Compound, Space group, Method, Remark, Result, expt.
Na2MnCl6, R-3, r2SCAN+rVV10, -, largest site-resolved magnetic moment 2.92 μB; magnetisation μ_0M 0.17 T; energy change from FM to the most stable non-FM ordering 0.0 meV per magnetic atom, -
Li3Ni3MnO8, C2/m, r2SCAN meta-GGA, the magnetic order is undecided, largest site-resolved magnetic moment 2.52 μB; magnetisation μ_0M 0.00 T; absolute spin polarisation at the Fermi level 100 %; energy change from FM to the most stable non-FM ordering -3 meV per magnetic atom, -
NiMnF6, R-3, r2SCAN+rVV10, the magnetic order is undecided, largest site-resolved magnetic moment 2.40 μB; magnetisation μ_0M 0.13 T; energy change from FM to the most stable non-FM ordering -3 meV per magnetic atom, "saturation moment per atom = 0.569 μB (LiSbF6 type, 4.2 K, magnetization vs 1/H)"
tusionite (MnSn(BO3)2), -, r2SCAN meta-GGA, -, largest site-resolved magnetic moment 4.29 μB; magnetisation μ_0M 0.00 T; energy change from FM to the most stable non-FM ordering -2 meV per magnetic atom, "saturation moment per atom = 0.502 μB (powder, in a saturating field, 1.8 K, saturation magnetization in fields up to 14 T)"
Ba2CoTeO6, Fm-3m, r2SCAN+U, -, largest site-resolved magnetic moment 2.63 μB; magnetisation μ_0M 0.00 T; energy change from FM to the most stable non-FM ordering -19.7 meV per magnetic atom, -
Heusler Co2MnSi, -, r2SCAN meta-GGA, -, largest site-resolved magnetic moment 3.08 μB; magnetisation μ_0M 1.34 T; absolute spin polarisation at the Fermi level 100 %; energy change from FM to the most stable non-FM ordering 181.9 meV per magnetic atom, "ordered moment = 3.57 μB (Heusler, for Mn), saturation magnetisation = 1.282 T (bulk)"
Li2MnF6, I4122, r2SCAN meta-GGA, the magnetic order is undecided, largest site-resolved magnetic moment 2.42 μB; magnetisation μ_0M 0.15 T; energy change from FM to the most stable non-FM ordering 0.0 meV per magnetic atom, -
FeAlO2(OH)2, Fdd2, r2SCAN meta-GGA, -, largest site-resolved magnetic moment 3.80 μB; magnetisation μ_0M 0.00 T; energy change from FM to the most stable non-FM ordering -200 meV per magnetic atom, -